Benchmark for CdB2H8 (P42nm)

Lattice constant a: calculated: r2SCAN meta-GGA 6.008 Å | expt.: 5.64 Å (powder X-ray diffraction)
Lattice constant c: calculated: r2SCAN meta-GGA 5.77 Å | expt.: 6.33 Å (powder X-ray diffraction)